First-principles data

DFT (r2SCAN) run on LiS8 in Cm finished: density of states within about 0.2 eV of the Fermi energy = 0.195 states/eV per atom
SCAN run on ditantalum boride in I4/mcm finished: density of states within about 0.2 eV of the Fermi energy = 0.433 states/eV per atom
MS-B86bl run on Au2PSe in R-3m finished: density of states within about 0.2 eV of the Fermi energy = 0.467 states/eV per atom, average band velocity magnitude at EF = 8.169 10⁵ m/s
PBEsol+SOC run on TaHg5 in P4/mmm finished: density of states within about 0.2 eV of the Fermi energy = 0.625 states/eV per atom
rSCAN run on YCu4Al2 in I4/mmm, -3.6% biaxial strain in the (001) plane finished: density of states within about 0.2 eV of the Fermi energy = 0.360 states/eV per atom
HSE12s run on MnCoHfSi2 in I-4m2 finished: density of states within about 0.2 eV of the Fermi energy = 0.348 states/eV per atom
DFT-PBEsol run on ZnAuSb in P6_3mc, -1.5% biaxial strain in the (0001) plane finished: density of states within about 0.2 eV of the Fermi energy = 0.407 states/eV per atom, average in-plane normal stress (+ tensile, − compressive) = -0.943 GPa
hybrid DFT (HSE06) run on MgScIr4 in F-43m, +1% uniaxial strain along [111] finished: density of states within about 0.2 eV of the Fermi energy = 0.639 states/eV per atom, total energy per atom referenced to zero strain = 1.571 meV per atom, uniaxial stress (tension positive) = 2.996 GPa
optPBE-vdW run on Hf3C2N in P-3m1 finished: density of states within about 0.2 eV of the Fermi energy = 0.162 states/eV per atom
hybrid DFT (HSE06) run on LaFe2C2 in I4/mmm finished: density of states within about 0.2 eV of the Fermi energy = 0.329 states/eV per atom
vdW-DF-cx run on In2Al3N3P2 in R3m, on the lattice of Ga2Al3N3P2 finished: density of states within about 0.2 eV of the Fermi energy = 0.106 states/eV per atom
hybrid DFT (HSE06) run on ZrAu2Al in P6_3/mmc, -2.4% biaxial strain in the (0001) plane finished: density of states within about 0.2 eV of the Fermi energy = 0.429 states/eV per atom
BLYP run on RuNi3Pt2 in P3m1, on the lattice of RuNi3Cu2 finished: density of states within about 0.2 eV of the Fermi energy = 1.349 states/eV per atom, spin polarization around the Fermi energy = -38.91 %, largest single-site spin moment (m_max) = 0.613 μ_B
r2SCAN+SOC run on Ti2Rh in I4/mmm, at 2.5 GPa finished: density of states within about 0.2 eV of the Fermi energy = 0.410 states/eV per atom, average band velocity magnitude at EF = 4.554 10⁵ m/s
BEEF-vdW run on Pd3Co2 in Cmmm finished: density of states within about 0.2 eV of the Fermi energy = 1.039 states/eV per atom, spin polarization around the Fermi energy = -75.52 %, largest single-site spin moment (m_max) = 1.993 μ_B
DFT (r2SCAN) run on SrPdNiAl5 in Imm2 finished: density of states within about 0.2 eV of the Fermi energy = 0.308 states/eV per atom, GH = 53.32 GPa, aggregate Young's modulus Y (VRH) = 131.6 GPa, Poisson's ratio (Voigt–Reuss–Hill average) = 0.234, polycrystalline longitudinal sound velocity = 5.888 km/s, transverse elastic wave velocity in the polycrystal = 3.468 km/s
BEEF-vdW run on Ti3NbRu3Co in Amm2 finished: density of states within about 0.2 eV of the Fermi energy = 0.581 states/eV per atom, spin polarization around the Fermi energy = 33.51 %, largest single-site spin moment (m_max) = 1.277 μ_B
DFT-PBEsol run on Pt2In3 in P-3m1, -3% uniaxial strain along [11-20] finished: density of states within about 0.2 eV of the Fermi energy = 0.242 states/eV per atom, uniaxial stress (tension positive) = -2.856 GPa
mBEEF run on Ti2TaV3C4 in P-3m1 finished: density of states within about 0.2 eV of the Fermi energy = 0.456 states/eV per atom, spin polarization around the Fermi energy = 21.57 %, largest single-site spin moment (m_max) = 1.150 μ_B
OFR2 run on Au3Mg in I4/mmm finished: density of states within about 0.2 eV of the Fermi energy = 0.293 states/eV per atom, average band velocity magnitude at EF = 11.54 10⁵ m/s
DFT (r2SCAN) run on Mg4RhPd2Ag in R-3m, -1.5% biaxial strain in the (11-20) plane finished: density of states within about 0.2 eV of the Fermi energy = 0.395 states/eV per atom, total energy per atom referenced to zero strain = 4.106 meV per atom, average in-plane normal stress (+ tensile, − compressive) = -2.805 GPa
DFT (r2SCAN) run on VPt4Si5 in P3m1 finished: density of states within about 0.2 eV of the Fermi energy = 0.334 states/eV per atom
DFT (r2SCAN) run on Ti3Fe4Ga in P4/mmm, +1.5% biaxial strain in the (001) plane (remark: doubtful) finished: density of states within about 0.2 eV of the Fermi energy = 0.462 states/eV per atom
HISS run on B2 iron monoaluminide, -1% uniaxial strain along [110] (remark: doubtful: the cells may be in different spin or electronic states, so their differences needn't come from the stated change) finished: density of states within about 0.2 eV of the Fermi energy = 0.120 states/eV per atom, spin polarization around the Fermi energy = -7.26 %, largest single-site spin moment (m_max) = 0.940 μ_B [experiment: unstrained FeAl (Pm-3m): ordered moment = 0 μB (for Fe)]
DFT-PBEsol run on Ni2Co3In3 in P-62m, on the lattice of Pd2Co3In3 finished: density of states within about 0.2 eV of the Fermi energy = 1.258 states/eV per atom, spin polarization around the Fermi energy = -66.03 %, largest single-site spin moment (m_max) = 1.396 μ_B
rSCAN run on Nb3CuFe2 in P4/mmm finished: density of states within about 0.2 eV of the Fermi energy = 0.832 states/eV per atom, spin polarization around the Fermi energy = 34.65 %, largest single-site spin moment (m_max) = 1.938 μ_B
optB88-vdW run on Rb4IrS4 in C2/m, on the lattice of Cs4IrS4 finished: density of states within about 0.2 eV of the Fermi energy = 0.489 states/eV per atom, spin polarization around the Fermi energy = -85.94 %, largest single-site spin moment (m_max) = 1.362 μ_B
DFT-PBEsol run on SrAuSi2 in Cmcm finished: density of states within about 0.2 eV of the Fermi energy = 0.365 states/eV per atom
DFT (r2SCAN) run on Mg2RhAl3 in R-3m, at 10 GPa finished: density of states within about 0.2 eV of the Fermi energy = 0.287 states/eV per atom
OFR2 run on Cr2PdTe6 in P-31m finished: density of states within about 0.2 eV of the Fermi energy = 0.401 states/eV per atom, spin polarization around the Fermi energy = 28.85 %, largest single-site spin moment (m_max) = 2.863 μ_B
BEEF-vdW run on Mn4CuC2As in P-6m2, on the lattice of Mn4AuC2As finished: density of states within about 0.2 eV of the Fermi energy = 0.504 states/eV per atom, spin polarization around the Fermi energy = -28.37 %, largest single-site spin moment (m_max) = 2.481 μ_B
WC+SOC run on Mg6Rh2Pt in P-3m1, +1% biaxial strain in the (0001) plane finished: density of states within about 0.2 eV of the Fermi energy = 0.300 states/eV per atom